PET-OMAD-S (machine-learned potential) gives Ta₂NbBiO₁₀ in Pm a volume of 14.5 Å³ per atom.
Measurements on HfSi (Pnma) find a volume of 16.97 Å³/atom (diffraction). GGA-PBE predicts that HfSi in Cmcm has a volume of 20.1 Å³ per atom.
GGA-PBEsol predicts that Co₂HfSi₂ in I4/mmm has a lattice constant a of 3.689 Å, a lattice constant c of 9.522 Å, a density of 9.035 g/cm³, a mean distance to the nearest neighbour of 2.342 Å, a shortest distance from Si to its first shell of neighbours of 2.214 Å and a longest distance from Si to its first shell of neighbours of 2.312 Å.
GGA-PBEsol gives NbMo₃ in Cmmm (+2% uniaxial strain along [010]) a volume of 15.9 Å³ per atom.
HSE06@PBE gives MgHgSe2 in P3m1 (-0.75% uniaxial strain along [1-100]) a calculated smallest direct gap of 1.098 eV.
GFN1-xTB (tight binding) gives B₂NP in Amm2 a lowest optical phonon at the zone centre (negative if imaginary) of -312.0 cm⁻¹.
PET-OMat-S (machine-learned potential) predicts that MgSnO₂ in P2₁/m has a volume of 17.0 Å³ per atom.
GGA-PBE predicts that HfZr₂VN₄ in P4mm (+2% biaxial strain in the (001) plane, other dimensions held) has a density of states within about 0.2 eV of the Fermi level of 0.478 states/eV per atom, a spin polarisation near the Fermi level of 33.98 %, a largest spin moment on one atom of 1.722 μB, an energy relative to the unstrained cell of 15.67 meV/atom and a mean in-plane stress, positive in tension of 10.74 GPa.
GGA-PBE gives YTe in P6₃/mmc an energy of formation of -1.33 eV per atom.
AM05 predicts that Pb₂TiSnO₆ in P4/mmm has a calculated smallest direct gap of 1.899 eV.
PET-OMat-S (machine-learned potential) gives ScTaPd₂Pb₂ in R3m a lowest optical phonon at the zone centre (negative if imaginary) of 59.47 cm⁻¹.
SevenNet-0 (machine-learned potential) gives Th2BiPTe2 in P-4m2 a shear modulus (Hill average) of 21.41 GPa, a Young's modulus (Hill average) of 58.36 GPa, an elastic constant C11 of 91.28 GPa, an elastic constant C12 of 64.07 GPa, an elastic constant C13 of 55.37 GPa and an elastic constant C33 of 105.9 GPa.
SevenNet-0+D3(BJ) (machine-learned potential) gives cubic perovskite NaTaO₃ (+1.5% uniaxial strain along [001]) (remark: without LO-TO splitting) a top optical phonon of 574 cm⁻¹.
r²SCAN gives ordered Mg₀.₄Cd₀.₆Te in R3m (-1% uniaxial strain along [0001]) a hole mass (harmonic mean over directions) of 0.312 m_e, an energy relative to the unstrained cell of 0.611 meV/atom and a uniaxial stress, positive in tension of -0.499 GPa.
GGA-PBE gives CuNb2MoCo8 in P-4m2 (remark: doubtful) a net moment of 0.78 μB per atom.
When Ti (Im-3m) is measured, the density is 4.35 g/cm³ (β (bcc)) and a = 3.307 Å (β (bcc), above 900 °C). GGA-PBEsol predicts that Ti in Im-3m has a density of 4.814 g/cm³, a mean distance to the nearest neighbour of 2.778 Å, a lattice constant a of 3.208 Å and a shortest distance from Ti to another atom of 2.778 Å.
GGA-PBE predicts that Ag₂CuSn in Pm has an energy of formation of 0.03 eV per atom.
AM05 gives Mg₂PH in P-6m2 (at 6 GPa) a volume of 17.8 Å³ per atom.
GGA-PBE gives Na₂TaNbO₆ in R3 (-0.75% biaxial strain in the (0001) plane) a strain normal to the (0001) plane of 0.432 %.
SevenNet-l3i5 (machine-learned potential) gives Ta2Mo2TiC5 in I4/mmm an energy of formation of -0.43 eV per atom.
GGA-PBEsol gives a two-dimensional structure of SbAlSe₂Te a mean distance to the nearest neighbour of 2.728 Å, a height between the outermost atoms of 6.485 Å, a lattice constant a of 3.940 Å and a mean distance from the Al site to its 6 nearest neighbours of 2.725 Å.
In the lab, unstrained In0.5Ga0.5P (alloy, F-43m) shows a highest zone-centre phonon of 372 cm⁻¹ (infrared transmission). PBE+D3 predicts that ordered In₀.₅Ga₀.₅P in P3m1 (-1.6% biaxial strain in the (0001) plane) (remark: without LO-TO splitting) has a top optical phonon of 360 cm⁻¹.
PET-OMat-S (machine-learned potential) gives Ga₂AlP₃ in Imm2 a lowest optical phonon at the zone centre (negative if imaginary) of 100.6 cm⁻¹.
r²SCAN predicts that a two-dimensional structure of WMoSe₂Te₂ (remark: doubtful) has a work function of 4.42 eV.